Computed values

Q: What does GW (G0W0@r2SCAN) give for Li3BrICl (space group Cc)?
A: The calculated lowest direct bandgap is 7.015 eV.

Task: estimate the HSE06 hybrid DFT result for AgGaTe2 (silver gallium telluride) (space group #122) ((110) plane strained biaxially by +3%, remaining dimensions unchanged).
Answer: calculated lowest direct bandgap 1.020 eV, ΔE vs. the undeformed cell 16.56 meV atom⁻¹ and mean in-plane stress (negative in compression) 2.666 GPa
Experimentally, unstrained AgGaTe2 (I-42d) has a band gap of 1.32 eV.

Q: What does HSE06 hybrid DFT give for Ca3BN3 (space group P4/mmm)?
A: The calculated lowest direct bandgap is 1.432 eV.

Q: What does r2SCAN meta-GGA give for In2GaAl3As6 (space group #21)?
A: The calculated lowest direct bandgap is 1.333 eV.

Task: estimate the HSE06 hybrid DFT result for Rb2ZnSnTe4 (space group #121) (in the Rb2ZnGeTe4 lattice).
Answer: calculated lowest direct bandgap 1.889 eV

Q: What does HSE06 hybrid DFT give for ScIn3N4 (space group P-43m)?
A: The calculated lowest direct bandgap is 2.083 eV.

Q: What does GW (G0W0@PBEsol) give for Rb2TeBr4 (space group #139) (in the Rb2SeBr4 lattice)?
A: The calculated lowest direct bandgap is 3.872 eV.

Q: What does r2SCAN meta-GGA give for MgCd3S4 (space group #156) (under uniaxial strain of +1.5% in the [0001] direction)?
A: The calculated lowest direct bandgap is 1.925 eV.

Task: estimate the HSE06 hybrid DFT result for monoclinic indium vanadate (space group #12).
Answer: calculated lowest direct bandgap 4.678 eV

Task: estimate the WC result for zircon-type LuVO4 (space group I41/amd) (+2% uniaxial strain along [110]).
Answer: calculated lowest direct bandgap 2.882 eV
As measured, LuVO4 (I41/amd) has an optical gap of 3.76 eV (at an unstated temperature, by optical absorption, on a single crystal).

Task: estimate the SCAN result for CdZnO2 (space group #141) (in the MgZnO2 lattice).
Answer: calculated lowest direct bandgap 3.286 eV

Task: estimate the GW (G0W0@HSE06) result for PbMg3Se2Te2 (space group #38).
Answer: calculated lowest direct bandgap 3.351 eV

Q: What does DFT (PBEsol) give for alpha-rhombohedral boron (+1.5% uniaxial deformation along [11-20], cell otherwise fixed)?
A: The calculated lowest direct bandgap is 1.814 eV.
When B (amorphous) is measured, the smallest direct gap is 2.08 eV (298 K, onset of direct absorption, tentative assignment, 0.37 um film, optical absorption).

Task: estimate the DFT-LDA result for HgZn4Te5 (space group I-4m2) (+2.4% shear strain between [100] and [001]).
Answer: calculated lowest direct bandgap 0.432 eV

Task: estimate the PBEsol0 result for ScSeF (space group #12) ((001) plane strained biaxially by +2.25%, remaining dimensions unchanged).
Answer: calculated lowest direct bandgap 3.384 eV

Q: What does DFT (PBEsol) give for CsRbNa2Se2 (space group #99)?
A: The calculated lowest direct bandgap is 2.071 eV.

Q: What does HSE06+D3(BJ) give for gamma-indium monoselenide?
A: The calculated lowest direct bandgap is 1.153 eV.
Experimentally, it has a smallest direct gap of 1.35 eV (rhombohedral).

Task: estimate the DFT (PBEsol) result for Sc2GaAlN4 (space group #123) (at 3 GPa).
Answer: calculated lowest direct bandgap 0.656 eV

Task: estimate the DD-r2SCANH result for Mg2Cd3ZnS6 (space group #115).
Answer: calculated lowest direct bandgap 3.621 eV

Q: What does MS2 give for CsKBrI (space group R3m) (+2% uniaxial strain along [0001], other dimensions held)?
A: The calculated lowest direct bandgap is 4.410 eV.

Task: estimate the evGW@r2SCAN result for BaSiP2O8 (space group #12) (at 1.5 GPa).
Answer: calculated lowest direct bandgap 8.993 eV

Q: What does TPSSh give for InAlPAs (space group #160) (at 2 GPa)?
A: The calculated lowest direct bandgap is 2.125 eV.

Task: estimate the HSE06 hybrid DFT result for RhAsSe (space group #29) (in the RhAsS lattice).
Answer: calculated lowest direct bandgap 2.202 eV

Task: estimate the HSE12 result for In2Ga2AlAs5 (space group #160) (in the In2Ga2AlP5 lattice).
Answer: calculated lowest direct bandgap 1.573 eV